Calculated properties

crystal; symmetry; expt.; functional; result
Ni₃In; Pm3̄m; Ni3In (P63/mmc): formation enthalpy = -47.1 kJ/mol (at 298 K); r2SCAN; formation energy -0.04 eV per atom
Sc₈As₃NS₃; R3̄m; -; r2SCAN; "interband ε2 (3 eV) 9.2; interband ε2 (5 eV) 6.7"